First-principles data

V5S4 (I4/m, #87); LDA; calculated density 5.33 g/cm³; electronic density of states at the Fermi level N(E_F) 0.59 per eV per atom
Ba2CrWO6 (I4/mmm, #139); r²SCAN+U+rVV10; magnetic moment per atom 0.00 μB per atom
ZrO2 (I4/m); r²SCAN; volume 16.2 Å3/atom; vs expt.: ZrO2 (P21/c): volume 11.88 Å³/atom (diffraction)
CsLa2CuS4 (C2/m, #12); r²SCAN+rVV10; volume 28.4 Å3/atom